| Formula | Symmetry | observed | Functional | Remark | Result |
|---|---|---|---|---|---|
| TeMoO6 | P4/mmm | - | PET-OMat-S (machine-learned potential) | - | arithmetic mean of the Voigt and Reuss shear moduli 132.8 GPa; Young's modulus E in the Hill approximation 319.3 GPa; elastic stiffness constant C11 330.3 GPa; elastic stiffness constant C12 193.3 GPa; elastic stiffness constant C13 4.54 GPa; elastic stiffness constant C33 544.0 GPa |
| Al1 As1 In2 Sb2 | P3m1 | - | PBEsol | - | arithmetic mean of the Voigt and Reuss shear moduli 23.37 GPa; Young's modulus E in the Hill approximation 60.61 GPa; elastic stiffness constant C11 84.64 GPa; elastic stiffness constant C12 36.00 GPa; elastic stiffness constant C13 28.18 GPa; elastic stiffness constant C33 93.43 GPa |
| wurtzite InN | P63mc | C12 104 GPa (298 K); InN (P63mc): C11 225 GPa (film, grazing-incidence inelastic x-ray scattering), C13 108 GPa (film, grazing-incidence inelastic x-ray scattering), C33 265 GPa (film, grazing-incidence inelastic x-ray scattering) | PBE | doubtful | arithmetic mean of the Voigt and Reuss shear moduli 51.44 GPa; Young's modulus E in the Hill approximation 135.1 GPa; elastic stiffness constant C11 195.4 GPa; elastic stiffness constant C12 92.37 GPa; elastic stiffness constant C13 75.27 GPa; elastic stiffness constant C33 204.9 GPa |
| ZrSiC2 | Cm | - | SevenNet-0 (machine-learned potential) | - | arithmetic mean of the Voigt and Reuss shear moduli 51.84 GPa; Young's modulus E in the Hill approximation 141.3 GPa; Poisson's ratio from the Hill-averaged bulk and shear moduli 0.363; polycrystalline P-wave velocity 7.340 km s⁻¹; S-wave velocity of the polycrystalline material 3.403 km s⁻¹; Debye characteristic temperature from elastic data 481.7 K |
| cadmium oxide (CdO) | P6_3/mmc | - | PBEsol | - | arithmetic mean of the Voigt and Reuss shear moduli 30.21 GPa; Young's modulus E in the Hill approximation 84.51 GPa; elastic stiffness constant C11 190.4 GPa; elastic stiffness constant C12 106.1 GPa; elastic stiffness constant C13 96.82 GPa; elastic stiffness constant C33 288.5 GPa |
| 4H-Si | P63/mmc | Si (Fd-3m): shear modulus 66.5 GPa; Si (phase not stated): Young's modulus 164 GPa (polycrystal, indentation modulus, as-grown fluidized-bed granules, nanoindentation) | GFN1-xTB (tight binding) | - | arithmetic mean of the Voigt and Reuss shear moduli 45.79 GPa; Young's modulus E in the Hill approximation 116.1 GPa; elastic stiffness constant C11 150.9 GPa; elastic stiffness constant C12 55.32 GPa; elastic stiffness constant C13 42.97 GPa; elastic stiffness constant C33 166.6 GPa |
| hafnium zirconium nitride (Hf3ZrN4) | C2/m | - | MACE-MPA-0 (machine-learned potential) | - | arithmetic mean of the Voigt and Reuss shear moduli 129.4 GPa; Young's modulus E in the Hill approximation 335.0 GPa; Poisson's ratio from the Hill-averaged bulk and shear moduli 0.294; polycrystalline P-wave velocity 6.079 km s⁻¹; S-wave velocity of the polycrystalline material 3.283 km s⁻¹; Debye characteristic temperature from elastic data 479.1 K |
| GaInAl2O6 | P-3m1 | - | MACE-MPA-0 (machine-learned potential) | - | arithmetic mean of the Voigt and Reuss shear moduli 89.24 GPa; Young's modulus E in the Hill approximation 231.1 GPa; elastic stiffness constant C11 288.9 GPa; elastic stiffness constant C12 158.5 GPa; elastic stiffness constant C13 119.0 GPa; elastic stiffness constant C33 318.4 GPa |
| O4 Si1 Ti1 | F-43m | - | PBE | - | arithmetic mean of the Voigt and Reuss shear moduli 25.74 GPa; Young's modulus E in the Hill approximation 71.69 GPa; elastic stiffness constant C11 133.8 GPa; elastic stiffness constant C12 99.84 GPa; elastic stiffness constant C44 34.04 GPa |
| CuAu-ordered CuInS2 | P-4m2 | - | PBEsol | doubtful | arithmetic mean of the Voigt and Reuss shear moduli 25.84 GPa; Young's modulus E in the Hill approximation 69.56 GPa; elastic stiffness constant C11 122.5 GPa; elastic stiffness constant C12 40.79 GPa; elastic stiffness constant C13 64.08 GPa; elastic stiffness constant C33 95.05 GPa |
| tungsten chromium boride (WCr2B3) | Amm2 | - | PET-OMat-S (machine-learned potential) | - | arithmetic mean of the Voigt and Reuss shear moduli 180.6 GPa; Young's modulus E in the Hill approximation 447.9 GPa |
| Hf1 O8 Si2 Sn1 | I-4m2 | - | MACE-MPA-0 (machine-learned potential) | - | arithmetic mean of the Voigt and Reuss shear moduli 90.91 GPa; Young's modulus E in the Hill approximation 237.6 GPa; elastic stiffness constant C11 361.4 GPa; elastic stiffness constant C12 69.30 GPa; elastic stiffness constant C13 143.4 GPa; elastic stiffness constant C33 444.6 GPa |
| Y2SSe2 | P-6m2 | - | PET-OMat-S (machine-learned potential) | - | arithmetic mean of the Voigt and Reuss shear moduli 16.19 GPa; Young's modulus E in the Hill approximation 44.29 GPa; elastic stiffness constant C11 89.07 GPa; elastic stiffness constant C12 69.44 GPa; elastic stiffness constant C13 12.74 GPa; elastic stiffness constant C33 136.3 GPa |
| fcc Ti | - | Ti (P63/mmc): shear modulus 45 GPa (298 K, annealed), Poisson's ratio 0.321 (isotropic); Ti (hcp, P63/mmc): Young's modulus 117 GPa | CHGNet 0.3.0 (machine-learned potential) | - | arithmetic mean of the Voigt and Reuss shear moduli 6.06 GPa; Young's modulus E in the Hill approximation 17.75 GPa; elastic stiffness constant C11 87.93 GPa; elastic stiffness constant C12 81.40 GPa; elastic stiffness constant C44 9.16 GPa; Poisson's ratio from the Hill-averaged bulk and shear moduli 0.465 |
| Al1 As1 Ga1 Sb1 | P3m1 | - | MACE-MPA-0 (machine-learned potential) | - | arithmetic mean of the Voigt and Reuss shear moduli 28.64 GPa; Young's modulus E in the Hill approximation 73.79 GPa; elastic stiffness constant C11 97.29 GPa; elastic stiffness constant C12 41.51 GPa; elastic stiffness constant C13 32.05 GPa; elastic stiffness constant C33 117.0 GPa |
| barium titanium tantalum oxide (Ba2TiTaO6) | P4/mmm | - | PET-OMat-S (machine-learned potential) | - | arithmetic mean of the Voigt and Reuss shear moduli 96.56 GPa; Young's modulus E in the Hill approximation 240.6 GPa; elastic stiffness constant C11 309.8 GPa; elastic stiffness constant C12 95.96 GPa; elastic stiffness constant C13 89.73 GPa; elastic stiffness constant C33 257.0 GPa |
| Au4GeSiSb4 | Amm2 | - | MACE-MPA-0 (machine-learned potential) | - | arithmetic mean of the Voigt and Reuss shear moduli 8.97 GPa; Young's modulus E in the Hill approximation 25.37 GPa |
| Bi5PSe3Te3 | P3m1 | - | GFN1-xTB (tight binding) | - | arithmetic mean of the Voigt and Reuss shear moduli 18.78 GPa; Young's modulus E in the Hill approximation 51.78 GPa; elastic stiffness constant C11 97.54 GPa; elastic stiffness constant C12 51.54 GPa; elastic stiffness constant C13 61.93 GPa; elastic stiffness constant C33 91.98 GPa |
| Mn-Fe-Pt-Co compound MnFe2PtCo8 | Pmm2 | - | PET-OMat-S (machine-learned potential) | - | arithmetic mean of the Voigt and Reuss shear moduli 78.59 GPa; Young's modulus E in the Hill approximation 198.8 GPa |
| beta-InSe | - | - | PBE+D3(BJ) | - | arithmetic mean of the Voigt and Reuss shear moduli 13.82 GPa; Young's modulus E in the Hill approximation 35.32 GPa; elastic stiffness constant C11 61.89 GPa; elastic stiffness constant C12 20.73 GPa; elastic stiffness constant C13 11.92 GPa |
| Pt-Ag-Cu-Al compound PtAgCuAl | Pmmm | - | SevenNet-l3i5 (machine-learned potential) | - | arithmetic mean of the Voigt and Reuss shear moduli 39.99 GPa; Young's modulus E in the Hill approximation 110.4 GPa; Poisson's ratio from the Hill-averaged bulk and shear moduli 0.380; polycrystalline P-wave velocity 4.319 km s⁻¹; S-wave velocity of the polycrystalline material 1.901 km s⁻¹; Debye characteristic temperature from elastic data 260.5 K |
| titanium platinum palladium silicide (Ti2PtPdSi4) | Pm | - | PET-MAD-S 1.6 (machine-learned potential) | - | arithmetic mean of the Voigt and Reuss shear moduli 40.69 GPa; Young's modulus E in the Hill approximation 111.4 GPa; Poisson's ratio from the Hill-averaged bulk and shear moduli 0.369; polycrystalline P-wave velocity 5.248 km s⁻¹; S-wave velocity of the polycrystalline material 2.393 km s⁻¹; Debye characteristic temperature from elastic data 326.4 K |
| gallium aluminum nitride (GaAlN2) | P3m1 | - | PBE | - | arithmetic mean of the Voigt and Reuss shear moduli 112.6 GPa; Young's modulus E in the Hill approximation 279.9 GPa; elastic stiffness constant C11 345.0 GPa; elastic stiffness constant C12 117.0 GPa; elastic stiffness constant C13 82.98 GPa |
| cadmium mercury telluride (CdHgTe2) | Cm | - | PBEsol | - | arithmetic mean of the Voigt and Reuss shear moduli 13.85 GPa; Young's modulus E in the Hill approximation 37.40 GPa; Poisson's ratio from the Hill-averaged bulk and shear moduli 0.350; polycrystalline P-wave velocity 2.957 km s⁻¹; S-wave velocity of the polycrystalline material 1.420 km s⁻¹; Debye characteristic temperature from elastic data 146.2 K |